Calculations on Al1 Bi1 Se3 in R3c with DFT (PBE) yield a heat of formation of -0.51 eV/atom. With DFT (PBEsol), we obtain for In1 N2 Sc1 in R3̄m (at a pressure of 12 GPa) a harmonic mean of the directional hole effective masses of 0.391 m_0. With r2SCAN meta-GGA, we obtain for In (indium) in Fm3̄m a V/N of 26.3 Å^3/atom. In the lab, In (I4/mmm) shows a volume of 26.14 Å³/atom (diffraction). With GW (G0W0@PBE), we obtain for Al1 In3 N4 in P3m1 a calculated electronic band gap of 0.72 eV. Calculations on CaSrO4 in C2/m with MACE-MPA-0+D3(BJ) (machine-learned potential) yield an elastic Debye temperature θD of 399.0 K. With PET-OMat-S (machine-learned potential), we obtain for Co3 Mn2 Pt3 in Pmm2 a minimum optical phonon frequency ω_min at the Γ point (imaginary modes negative) of 92.88 cm-1. With CHGNet 0.3.0 (machine-learned potential), we obtain for Pt1 Si1 Ti1 in F4̄3m (under uniaxial strain of +0.5% in the [001] direction) an elastic strain energy of 0.003 meV atom⁻¹ and a uniaxial tensile stress (negative in compression) of 0.008 GPa. With r2SCAN meta-GGA, we obtain for C4 Nb1 Ta2 W1 in P6̄m2 a V/N of 11.3 Å^3/atom.